Computed values

r²SCAN predicts that SnHg5S3TeSe2 [Cm] (on the lattice of SnPb5S3TeSe2) has a calculated smallest direct gap of 0.372 eV.
r²SCAN gives Nb3Ni2 [P63/mmc] (+2.25% shear strain between [11-20] and [0001]) a calculated band gap of 0.00 eV.
r²SCAN gives Ta2W3Nb2 [R-3m] a C33 of 293.8 GPa, a C44 of 73.30 GPa, a Poisson's ratio (Hill) of 0.384, a polycrystalline longitudinal elastic wave velocity vl of 4.559 km s⁻¹, a polycrystalline transverse sound velocity of 1.977 km s⁻¹ and an elastic-constant Debye temperature TD of 258.9 K.
r²SCAN gives Cd2GeO4 [Pbam] (on the lattice of Cd2SnO4) a compression modulus of 104 GPa.
PET-OMAD-S (machine-learned potential) predicts that BeZn5S5Se [P3m1] has a formation enthalpy of -0.81 eV/atom.
MACE-MPA-0 (machine-learned potential) predicts that Pd5AuC2 [C2] has a lowest Γ-point phonon frequency excluding acoustic modes (imaginary reported as negative) of 51.56 1/cm.
GGA-PBEsol gives Co2PdFe4 [I4mm] a net spin moment of 2.02 μB per atom.
LDA gives L10 AuCu [P4/mmm] (-1.5% biaxial strain in the (100) plane) a calculated band gap of 0.00 eV.
GGA-PBEsol predicts that Cd3HgZn4Se8 [R3m] (at 6 gigapascals) (remark: doubtful: the gap is so narrow that the bands may be inverted) has an orientationally averaged effective hole mass (harmonic average) of 0.175 m₀.
HSEsol gives NpGa3 [P4/mmm] (+2.25% uniaxial strain along [110]) (remark: not the ground state) a DOS within ~0.4 eV of EF of 0.343 states/eV per atom and a maximum local spin moment of 3.512 μB. Measurements on unstrained NpGa3 (Pm-3m) find an ordered moment of 1.56 μB (polycrystal, for Np, 237Np Mössbauer hyperfine field).
r²SCAN gives ZnInGeN3 [Cc] a volume per atom of 12.7 Å³/atom.
optB88-vdW gives Ir2AgCu3Al2 [R3m] (under biaxial strain of +2% in the (0001) plane) a DOS within ~0.2 eV of EF of 0.427 states/eV per atom.
r²SCAN gives K2AgCl [Cmcm] (remark: without LO-TO splitting) a top zone-centre optical mode of 170 1/cm.
r²SCAN gives Cr4AgCdSe8 [F-43m] a compression modulus of 72 GPa.
BEEF-vdW predicts that Sb4TeSe3Cl4 [P3m1] (under biaxial strain of -1.6% in the (0001) plane) has a volume per atom of 31.8 Å³/atom.
rev-vdW-DF2 predicts that ZrSnSe4 [P2/m] (using the ZrTiSe4 cell parameters) has a DOS within ~0.2 eV of EF of 0.249 states/eV per atom.
vdW-DF-C09 predicts that CoAgPtNiAl4 [Pmmm] has a DOS within ~0.2 eV of EF of 0.444 states/eV per atom, a spin polarization ratio near the Fermi energy of -7.19 % and a maximum local spin moment of 0.283 μB.
r²SCAN predicts that CrNi6As [P4/mmm] (remark: doubtful) has a net spin moment of 0.72 μB per atom.
LDA (VWN) predicts that TiMnPt2 [P4/mmm] has a net spin moment of 0.64 μB per atom.
MACE-MPA-0 (machine-learned potential) gives Pd5Bi [Cmme] a volume per atom of 16.9 Å³/atom.
rev-vdW-DF2 predicts that Cd3S2Se [R3m] has an orientationally averaged effective hole mass (harmonic average) of 0.238 m₀.
GFN1-xTB (tight binding) gives Ga7P4As3 [R3m] a lowest Γ-point phonon frequency excluding acoustic modes (imaginary reported as negative) of 33.85 1/cm.
GGA-PBEsol predicts that Cu2GaMnSe4 [Fmm2] has a volume per atom of 21.3 Å³/atom.
SevenNet-0 (machine-learned potential) predicts that K2MnFCl4 [P4/mmm] has a Hill shear modulus of 9.26 GPa, a polycrystalline Young's modulus (Hill) of 23.84 GPa, a C11 of 30.97 GPa, a C12 of 6.26 GPa, a C13 of 13.40 GPa and a C33 of 46.38 GPa.